LAK run on monoclinic Ba20Ca20Mg19Si3P38 (Cm) finished: volume = 26.9 Å³/atom
r2SCAN meta-GGA run on rhombohedral CsTe2O6 (R-3m), (10-11) slab finished: surface energy per unit area = 0.60 J m⁻²
the study of a defect (r²SCAN, against HSE06's band edges, with one trapped carrier's self-interaction removed) run on α-quartz silica, interstitial Li finished: mid-gap defect formation energy in the most favourable chemical-potential limit = -0.40 eV, formation energy of the interstitial with the Fermi level at midgap, referenced to the pure element = -1.82 eV
r2SCAN meta-GGA run on orthorhombic Na2Ta2WS6 (Cmc2_1) finished: formation energy = -1.28 eV per atom
r2SCAN meta-GGA run on orthorhombic ZnSnSiO5 (Pnnm) finished: formation energy = -2.13 eV per atom
r2SCAN meta-GGA run on orthorhombic SrIrO3 (Pnma) finished: bulk modulus B = 82 GPa; vs measured: bulk modulus = 187.1 GPa
r2SCAN meta-GGA run on monoclinic Ag2HgGeSe2S2 (C2) finished: magnetic moment = 0.00 μ_B/atom
r²SCAN+rVV10 run on tetragonal K2Sn2O3 (P4_12_12) finished: formation energy = -1.63 eV per atom